Computed values

Q: What does r2SCAN give for tetragonal ScNiRhSi3 (space group I4/mmm, No. 139)?
A: The volume per atom is 15 Å^3/atom.

Q: What does PBE give for ε-silver vanadium oxide?
A: The volume per atom is 13 Å^3/atom.
When it is measured, the volume is 12.13 Å³/atom (diffraction).

Task: estimate the rev-vdW-DF2 result for rhombohedral AgSn2P2 (space group R-3m, No. 166).
Answer: volume per atom 23 Å^3/atom

Q: What does r2SCAN give for hexagonal PaRu3B2 (space group P6/mmm, No. 191)?
A: The volume per atom is 13 Å^3/atom.